First-principles data

Crystal; Space group; System; Method; Remark; Result; lab value
Ta3Nb2VN6; P3; neutral Nb vacancy (6-fold site), 36-atom cell, from the pure elements; PET-OMat-S (machine-learned potential); -; E_form 3.40 eV; -
Fe₂Ni₃; -; slab cut parallel to the (001) plane, around 13 Å thick, {110} surface in the parent cubic setting, substitutional Co on the outermost Ni sites; AM05; -; "D(E) averaged from about 0.2 eV below to about 0.2 eV above E_F 1.032 states/eV per atom; electron spin polarization in an energy window around E_F -68.13 %; maximum atom-resolved spin moment 2.719 μB"; -
diamond-cubic germanium(001); No. 227; hydrogen-terminated film, 4.3 Å thick; LDA; -; E_vac − E_VBM 5.47 eV; -
alpha-titanium(II) oxide(100); No. 12; slab thickness = 9.7 Å; r2SCAN; doubtful: it includes the strain energy of another functional's geometry; γ_surf 2.45 J/m^2; -
VNbS₄(010); No. 65; slab thickness = 16.6 Å; LDA; -; calculated electronic band gap 0.00 eV; -
L12 PtNi₃; No. 221; -; PBE; -; net spin moment 0.61 μ_B/atom; saturation moment per atom = 0.415 μB (Cu3Au type, 0 K, ordered state)
FeCoB; Ima2; -; PBE; -; cell volume per atom 8.9 Å3/atom; -
MgO; Fm-3m; neutral Mg vacancy, 54-atom cell; r2SCAN; -; "total magnetic moment per cell 2 μB; maximum atom-resolved spin moment 0.200 μB"; -
La₂O₂Se (lanthanum oxyselenide); No. 164; (11-20) surface, slab thickness = 6.1 Å; PBEsol; -; γ_surf 0.89 J/m^2; -
As₂SSeBrCl; No. 6; -; r2SCAN+D3(BJ)-ATM; doubtful; harmonic mean of the directional hole effective masses 1.983 m_0; -
TiSnTaS₆; No. 146; freestanding sheet, layer count 1; rev-vdW-DF2; -; cleavage energy 0.34 J/m^2; -
AuIn(110); No. 123; slab thickness = 5.3 Å; PBE; -; D(E) averaged from about 0.2 eV below to about 0.2 eV above E_F 0.413 states/eV per atom; -
ordered Sn₀.₅Si₀.₅O₂(100); No. 31; slab thickness = 7.4 Å; PBE+D3(BJ); -; E_vac − E_VBM 6.19 eV; -
CoNi₂Si₆(11-20); No. 164; slab thickness = 7.6 Å; PBE; doubtful: it includes the strain energy of another functional's geometry; γ_surf 1.38 J/m^2; -
L10 CoNi(110); No. 123; slab thickness = 5.1 Å; r2SCAN; doubtful: it includes the strain energy of another functional's geometry; γ_surf 2.49 J/m^2; -
Y₂Al₃SnSi(010); No. 8; slab thickness = 6.2 Å; r2SCAN; -; work function Φ 3.92 eV; -
YSc₃AlN₅; No. 8; Nᵢ⁰, 50 atoms/cell; r2SCAN+rVV10; -; "total magnetic moment per cell 1 μB; maximum atom-resolved spin moment 0.143 μB"; -
ReO3-type tungstia; -; V_O⁰, 32-atom supercell, W-rich conditions; LDA; -; E_form 0.61 eV; -
Ti₂AlN; No. 194; V_Ti⁰, 32 atoms/cell; r2SCAN; -; "average nearest-neighbor outward relaxation at the defect site 0.077 Å; maximum atomic displacement in the host lattice 0.079 Å"; -
PbF₂ (plumbous fluoride); -; slab cut parallel to the (001) plane, approx. thickness 8 Å, Sn instead of the outermost Pb; HSE06; -; E_vac − E_VBM 7.09 eV; -
ilmenite-type LiNbO3; R-3; (0001) surface, 9.5 Å film; PBE; -; calculated minimum vertical band gap 4.054 eV; bulk LiNbO3 (R3c): smallest direct gap = 4.3 eV (single crystal, 298 K, direct transition)
Bi2Te3-type indium sesquitelluride(11-20); -; slab thickness = 8.6 Å; PBE; -; "average nearest-neighbor distance ⟨d_NN⟩ 2.835 Å; geometric slab thickness excluding atomic radii 7.769 Å; minimum interatomic distance 2.770 Å"; -
AlCl₃ (aluminium trichloride); -; freestanding sheet; r2SCAN; -; "calculated width of the largest electronic gap close to E_F 6.234 eV; calculated ε(lowest unoccupied) − ε(highest occupied) 6.234 eV"; -
MgZn₅O₆; No. 8; Fe_Zn (site 3 of 5), x_Fe = 20%; rSCAN; doubtful: the moment doesn't fit the electron count, so bands are partly filled on this k-mesh; "total magnetic moment per cell 4.15 μB; maximum atom-resolved spin moment 3.624 μB"; -
Li₃Pb; No. 225; Ag_Pb, 1 out of 8; PET-OMAD-S (machine-learned potential); -; substitutional energy 0.67 eV; -
ordered MoS₀.₅Se₁.₅; No. 10; freestanding sheet, 2 monolayers; r2SCAN+D3(BJ); -; electron affinity (EA) 3.93 eV; -
Hf2Zr3N5; C2/m; C substituting for N (site 1 of 3), 20% C; PBE; -; "unit-cell parameter a 10.80 Å; unit cell dimension b 3.247 Å; unit cell dimension c 7.963 Å; avg. dopant–NN distance (6 neighbors) 2.278 Å; per-atom volume change ΔV/V_0 1.605 %"; -
O3-NaScO₂(11-20); -; slab thickness = 9.4 Å; RPBE; -; electron affinity (EA) 0.69 eV; -
HfSiC2; P3m1; neutral Si vacancy (site 1 of 3), 36-atom cell; PBEsol; doubtful: the moment doesn't fit the electron count, so bands are partly filled on this k-mesh; "total magnetic moment per cell 1.269 μB; maximum atom-resolved spin moment 0.121 μB"; -
ordered Zr₀.₅Ti₀.₅N; No. 123; Hf_Zr, x_Hf = 25%; PBEsol; -; "unit-cell parameter a 3.114 Å; unit cell dimension c 4.391 Å; avg. dopant–NN distance (6 neighbors) 2.178 Å; per-atom volume change ΔV/V_0 -0.587 %"; -
Hf₃N₄ (trihafnium tetranitride); No. 141; Bi_Hf (4-fold site), 1 out of 12; HSEsol; -; "calculated width of the largest electronic gap close to E_F 0.403 eV; calculated ε(lowest unoccupied) − ε(highest occupied) 0.000 eV"; undoped Hf3N4 (I-43d): band gap = 1.8 eV (at an unstated temperature, by x-ray absorption and emission)
MoNi₄(110); No. 87; slab thickness = 12.2 Å; vdW-DF2; -; γ_surf 2.08 J/m^2; -